Computed values

BNi2 (I4/mcm), under uniaxial strain of +0.5% in the [001] direction | DFT-r2SCAN | cell parameter a: 4.922 Å | unit cell dimension c: 4.235 Å | theoretical density: 8.299 g cm⁻³ | mean distance to the closest neighbouring atom: 2.113 Å | d_min(Ni–first shell): 2.113 Å | d_max from Ni to its first coordination shell: 2.695 Å; vs experimental value: unstrained BNi2 (CuAl2 type, I4/mcm): density 7.9 g/cm³; unstrained BNi2 (I4/mcm): a = 4.99 Å
MoPt3 (Pmmn) | MACE-MPA-0 (machine-learned potential) | Hill-averaged shear modulus GH: 110.0 GPa | E_VRH: 291.7 GPa | isotropic Poisson ratio (VRH): 0.326 | longitudinal wave speed cL in a polycrystal: 4.805 km s⁻¹ | shear sound speed (polycrystalline): 2.442 km s⁻¹ | ΘD (elastic): 328.0 K
CdF6MgTl2 (P4/mmm), at p = 3 GPa | DFT-HSE06 | theoretical Eg^dir: 5.112 eV
GaHgMgTi (Pmmm) | DFT-r2SCAN | shear sound speed (polycrystalline): 2.497 km s⁻¹ | ΘD (elastic): 317.5 K
AsBiO5Pb (P-1) | DFT (LDA) | theoretical Eg^dir: 3.096 eV
CoRu2Sc (P4/mmm) | PBEsol+DMFT | maximum dynamically screened moment of a d shell in the paramagnetic state: 0.539 Bohr magnetons | instantaneous d-shell moment (maximum over sites): 1.544 Bohr magnetons | quasiparticle mass enhancement: 1.509
SbNiF6 (R-3), at 3 GPa | DFT-HSE06 (remark: doubtful) | theoretical energy band gap: 0.56 eV
CrNi4Y (F-43m) | DFT-r2SCAN | theoretical density: 7.586 g cm⁻³ | mean distance to the closest neighbouring atom: 2.567 Å | cell parameter a: 6.903 Å | mean distance d_avg of the 16 nearest atoms from the Cr site: 2.892 Å
Hf3NNb (Pm-3m) | DFT-r2SCAN | ΔEf: -0.82 eV atom⁻¹
Cu2FeAl (Fm-3m) | EAM (force field) (remark: not the ground state; without LO-TO splitting) | highest Γ-point phonon frequency: 297 1/cm
B4MgSn (P6/mmm) | r2SCAN+D3(BJ) (remark: doubtful: it includes the strain energy of another functional's geometry) | ΔEf: 0.25 eV atom⁻¹
MnO (R-3m), (0001) plane strained biaxially by -3.6%, remaining dimensions unchanged | DFT-PBEsol | theoretical energy band gap: 0.75 eV; vs experimental value: unstrained MnO (Fm-3m): band gap 3.6 eV
Cu2InZr5 (I4/mmm) | DFT-PBEsol | mean atomic volume: 19.0 A^3/atom
TaTe2 (P6_3/mmc) | r2SCAN+rVV10 | ΔEf: -0.39 eV atom⁻¹
As2OSc2Tl2 (I4/mmm) | SCAN+rVV10 (remark: doubtful: it includes the strain energy of another functional's geometry) | ΔEf: -1.34 eV atom⁻¹
Au6PdTi (C2/m), under uniaxial strain of -2% in the [100] direction | SevenNet-0 (machine-learned potential) | E_strained − E_unstrained: 1.065 meV atom⁻¹ | uniaxial stress (+ tensile, − compressive): -1.010 GPa
CaCdO7V2 (C2) | DFT-r2SCAN | ΘD (elastic): 385.5 K
Co2Fe9Pd (P4/mmm) | SevenNet-0 (machine-learned potential) | ΔEf: -0.09 eV atom⁻¹
InMg2O6V (R3) | GW (G0W0@HSE06) | theoretical Eg^dir: 3.941 eV
Ag3AuIn8 (I4_122) | DFT-r2SCAN | mean atomic volume: 22.4 A^3/atom
Mo3S2Se4SnTe2 (P3m1) | HSE06+D3(BJ) | theoretical energy band gap: 0.00 eV
Ge7S2SeTe4 (R3m), +1.6% biaxial strain in the (0001) plane | DFT-HSE06 | theoretical energy band gap: 0.67 eV
AgSc2Zn (Cmcm) | WC (remark: doubtful: it includes the strain energy of another functional's geometry) | ΔEf: -0.35 eV atom⁻¹
Au2BiK4P (Amm2), under uniaxial strain of +2% in the [100] direction | DFT-HSE06 | theoretical Eg^dir: 1.554 eV | E_strained − E_unstrained: 0.774 meV atom⁻¹ | uniaxial stress (+ tensile, − compressive): 0.219 GPa